Within DFT (LDA), an ultrathin sheet of MoSeTe [P-3m1] (4-layer) is found to have an E_vac − E_CBM of 4.00 eV. A Mg_Al center in In2AlP2As [P3m1] (on 1 of 4 sublattice sites) was studied in DFT (PBE), where its lattice constant a equals 4.150 Å, its lattice parameter c equals 10.29 Å, its average nearest-neighbor distance at the 4-coordinate dopant site equals 2.558 Å and its relative variation of the volume per atom equals 1.029 %. Within SCAN, a neutral Na vacancy (site 1 of 4) in Na6Cl5I [Cmmm] (24-atom cell) is found to have a net spin magnetisation per cell of 1 μB and a largest local spin magnetic moment μ_spin of 0.250 μB. WIrO4 [Cmmm] was studied in PET-MAD-S 1.6 (machine-learned potential), where its G_Hill equals 93.28 GPa and its Hill Young's modulus EH equals 249.7 GPa. TaGe2Sb [R3m] was studied in DFT (PBE), where its average DOS within approximately ±0.2 eV of the Fermi level equals 0.543 states/eV per atom and its average electron speed at the Fermi level equals 3.903 10⁵ m/s. Within DFT (PBEsol), Li2TiO3 (lithium metatitanate) [Immm] is found to have an E_form of -2.72 eV/atom. Experimentally, Li2TiO3 (C2/c) has a formation enthalpy of -1670 kJ/mol (298 K, Kubaschewski's thermochemical tables). An As_O center (next to 1 Si and 2 Ti) in TiSiO4 (titanium orthosilicate) [Pmn21] (As doping level: 6.25%) was studied in DFT (PBE) (remark: doubtful: the moment doesn't fit the electron count, so bands are partly filled on this k-mesh), where its net spin magnetisation per cell equals 0.599 μB and its largest local spin magnetic moment μ_spin equals 0.208 μB. Within DFT (PBEsol), Li9P2N [R-3m] is found to have a conduction-band effective mass of 0.37 m0. InGaO3 [R3c] was studied in DFT (PBEsol), where its lattice constant a equals 5.257 Å and its lattice parameter c equals 13.79 Å. A neutral V_N center (next to 3 Hf and 3 Zr) in HfZr2N3 [P-3m1] (relative to the pure elements, supercell of 24 atoms) was studied in PET-OMAD-S (machine-learned potential), where its defect formation enthalpy ΔHf equals 3.38 eV. CoCu [P-6m2] was studied in DFT (PBE), where its net magnetic moment μ equals 0.76 μ_B/atom. Within r²SCAN+SOC, a S_N center (next to 2 Hf, 1 Ti and 3 Zr) in HfZr2TiN4 [P2/m] (S doping level: 6.25%) is found to have an average DOS within approximately ±0.4 eV of the Fermi level of 0.368 states/eV per atom. CdHgGa2Al2Te8 [C2] was studied in DFT (PBEsol), where its cell volume per atom equals 31.5 Å³/atom. Within PBE+D3(BJ), a neutral V_S center in PtS2 (platinum(IV) sulfide) [P-3m1] (S-rich case, periodic cell with 27 atoms) is found to have a defect formation enthalpy ΔHf of 2.23 eV. Within DFT (r2SCAN), alpha-cristobalite SiO2 [P43212] is found to have a computed min. direct gap of 6.177 eV. Experiment gives SiO2 (P42/mnm) an optical gap of 8.75 eV (single crystal, 290 K, optical absorption threshold). Within DFT (PBE), a (1 0 0)-oriented surface of CsLiBr2 [P4/nmm] (slab thickness = 15.7 Å) is found to have a mean nearest-neighbour distance of 2.819 Å, a height difference between the highest and lowest nuclei in the film of 13.36 Å and a shortest interatomic contact of 2.444 Å. Within r²SCAN+D3(BJ), WMoP2I2 [Pmc21] is found to have an average DOS within approximately ±0.4 eV of the Fermi level of 0.545 states/eV per atom. Within MACE-MPA-0 (machine-learned potential), BaTiNi2Sb2 [R3m] is found to have an elastic stiffness c44 of 35.80 GPa, a Voigt-Reuss-Hill Poisson ratio ν_VRH of 0.269, a longitudinal wave speed cL in a polycrystal of 4.175 km s⁻¹, a polycrystalline transverse sound velocity of 2.347 km s⁻¹ and a Debye temperature from elastic wave velocities of 273.2 K. A (11-20)-oriented surface of MgS2 [R-3m] (slab thickness = 21.9 Å) was studied in PET-OMAD-S (machine-learned potential), where its specific surface energy equals 0.65 J/m^2. Within CHGNet 0.3.0 (machine-learned potential), the (0001) surface of Co3Ir [P63/mmc] (6.2 Å film) is found to have a specific surface energy of 1.46 J/m^2. A (1 0 0)-oriented surface of PdSeS [Pca21] (slab thickness = 5.7 Å) was studied in DFT (PBE), where its WF equals 4.88 eV. Within DFT (PBEsol), a Cd_Pd center in Pd2Si (palladium silicide) [I4/mmm] (+1.5% biaxial strain in the (001) plane, 1/16 doping) is found to have a lattice constant a of 4.062 Å, a lattice parameter c of 5.595 Å, an average nearest-neighbor distance at the 10-coordinate dopant site of 2.736 Å and a relative variation of the volume per atom of 1.079 %. cubic BaPtAs was studied in DFT (PBE), where its average DOS within approximately ±0.4 eV of the Fermi level equals 0.431 states/eV per atom. Within DFT (PBEsol), Cd2SSe [P3m1] is found to have a lattice constant a of 4.216 Å and a lattice parameter c of 20.65 Å.